{"compound": "hexagonal Ge4NdRh6", "space_group": "#187", "system": "at 8 GPa", "method": "DFT (r2SCAN)", "remark": "4f levels left out", "computed bandgap [eV]": 0.00}
{"compound": "orthorhombic NbSe8Ta2W", "space_group": "#25", "system": "+4.5% biaxial strain in the (010) plane", "method": "hybrid DFT (HSE06)", "computed bandgap [eV]": 0.00}
{"compound": "monoclinic CaCo6Hf4Mg3", "space_group": "#6", "method": "HISS", "computed bandgap [eV]": 0.00}
{"compound": "triclinic I4LiY", "space_group": "#2", "method": "DFT-LDA", "computed bandgap [eV]": 2.25}
{"compound": "tetragonal BeBiNa", "space_group": "#129", "method": "TASK", "computed bandgap [eV]": 1.17}
{"compound": "trigonal CoNi2Si4W2", "space_group": "#156", "method": "hybrid DFT (HSE06)", "computed bandgap [eV]": 0.00}
{"compound": "monoclinic CuInSSe", "space_group": "#5", "system": "P1 order with 50% unlike pairs", "method": "mBEEF", "computed bandgap [eV]": 0.00, "experiment": "CuInSSe (alloy, I-42d): band gap 1.2 eV"}
{"compound": "BaCrF6", "space_group": "Fm-3m", "system": "spins up-up-down", "method": "DFT (PBEsol)", "computed bandgap [eV]": 0.00}
{"compound": "tetragonal CuO8Zn7", "space_group": "#123", "system": "+2% biaxial strain in the (110) plane", "method": "DFT (PBEsol)", "computed bandgap [eV]": 0.00}
{"compound": "Mg3Lu4Al", "space_group": "P4/mmm", "system": "+2.4% biaxial strain in the (001) plane", "method": "DFT (PBEsol)", "computed bandgap [eV]": 0.00}
{"compound": "rhombohedral Mo3Si2W3", "space_group": "#155", "method": "DFT (r2SCAN)", "computed bandgap [eV]": 0.00}
{"compound": "tetragonal AuLiMn", "space_group": "#107", "method": "rSCAN", "computed bandgap [eV]": 0.00}
{"compound": "Ti6AlGa2N3", "space_group": "C2/m", "method": "GAM", "computed bandgap [eV]": 0.00}
{"compound": "La2ZnSi", "space_group": "P4/mmm", "method": "hybrid DFT (HSE06)", "computed bandgap [eV]": 0.00}
{"compound": "cubic AuInPdZr", "space_group": "#216", "system": "-1% biaxial strain in the (111) plane", "method": "DFT (r2SCAN)", "computed bandgap [eV]": 0.00}
{"compound": "hexagonal diamond silicon", "method": "HISS", "computed bandgap [eV]": 1.24, "experiment": "band gap 1.2 eV (4-layer polytype, optical transmission)"}